Calculated properties

| compound | symmetry | system | method | remark | result | measured |
|---|---|---|---|---|---|---|
| LiOH | P4/nmm | - | vdW-DF2 | - | volume per atom 9.4 Å^3/atom | volume = 9.08 Å³/atom (diffraction) |
| ZnCaOS | P6_3mc | - | PBEsol | - | enthalpy of formation -1.92 eV/atom | - |
| α-MnAs | P6_3/mmc | - | MS2 | - | volume per atom 16.1 Å^3/atom | MnAs (Pnma): volume = 16.73 Å³/atom (diffraction) |
| baryte (BaSO4) | - | - | rev-vdW-DF2 | - | C33 110 GPa; C44 6.7 GPa; C66 25.3 GPa | - |
| SnAu2K2S4 | P-1 | - | r2SCAN0 | - | volume per atom 27.6 Å^3/atom | volume = 26.85 Å³/atom (diffraction) |
| GaTi2 | P6_3/mmc | - | PET-OMATPES (a learned potential that was trained on r2SCAN), at its own relaxed structure and not DFT's | - | volume per atom 16.0 Å^3/atom | volume = 16.15 Å³/atom (diffraction) |
| rocksalt EuS | Fm-3m | - | r2SCAN+D4 | - | frequency of the q = 0 transverse optical mode 201 1/cm | zone-centre TO phonon = 178.4 cm⁻¹ (cubic, IR measurement) |
| defect chalcopyrite Ga2HgSe4 | - | on the r2SCAN+rVV10 structure | an optimally tuned hybrid with spin-orbit coupling | - | calculated direct gap E_g^dir 2.01 eV | smallest direct gap = 1.95 eV (thiogallate, 300 K, optical) |
| SnCaO3 | Pnma | - | RPBE | - | isotropic shear modulus 73.9 GPa; effective isotropic Young modulus Y 187 GPa; isotropic Poisson ratio ν 0.263; C11 246 GPa; C12 78.9 GPa; C13 89.1 GPa | shear modulus = 89.3 GPa (powder, ultrasonic interferometry) |
| Tl3AsSe3 | R3m | on the r2SCAN+rVV10 structure | an optimally tuned hybrid with spin-orbit coupling | - | calculated direct gap E_g^dir 0.97 eV | band gap = 1.3 eV |
| cubic perovskite CaCsCl3 | - | - | HSE06 | - | enthalpy of formation -2.45 eV/atom | - |
| inverse spinel Fe2MgO4 | Imma | - | revTPSS | in the model cell's axes, which needn't be the real crystal's | C11 264 GPa; C12 110 GPa; C13 128 GPa; C33 238 GPa; C44 81.2 GPa; C66 56.9 GPa | - |